CdHgZn₂S₄ in Pm; sX-LDA; calculated maximum bandgap in the neighbourhood of the Fermi energy: 1.543 eV; calculated gap between the highest occupied and lowest unoccupied levels: 1.543 eV
CrGa₂AlO₆ in R3; GGA-PBEsol; calculated maximum bandgap in the neighbourhood of the Fermi energy: 1.907 eV; calculated gap between the highest occupied and lowest unoccupied levels: 1.907 eV
molybdenum dioxydichloride (MoO₂Cl₂), N incorporated on the O sublattice (NO) (site 2 of 2) in a sheet, 1 in 8; HSE; calculated maximum bandgap in the neighbourhood of the Fermi energy: 2.010 eV; calculated gap between the highest occupied and lowest unoccupied levels: 1.410 eV; net spin magnetic moment per cell: 1 Bohr magnetons; maximum local spin moment: 0.415 Bohr magnetons
GaS in R-3m, Re substituting for Ga, 1 in 14; HSE; calculated maximum bandgap in the neighbourhood of the Fermi energy: 1.587 eV; calculated gap between the highest occupied and lowest unoccupied levels: 1.587 eV; vs experimental value: GaS (3-layer polytype, R-3m): band gap = 2.55 eV (film, room-temperature photoluminescence)